DFT (LDA) run on MnLaSi2 [Cmcm] finished: electronic density of states near the Fermi level (within about 0.2 eV) = 0.543 states/eV per atom, spin polarization ratio near the Fermi energy = -22.24 %, largest on-site spin moment = 1.653 Bohr magnetons; vs measured: ordered moment 2.07 μB (for Mn, 2 K, neutron powder diffraction)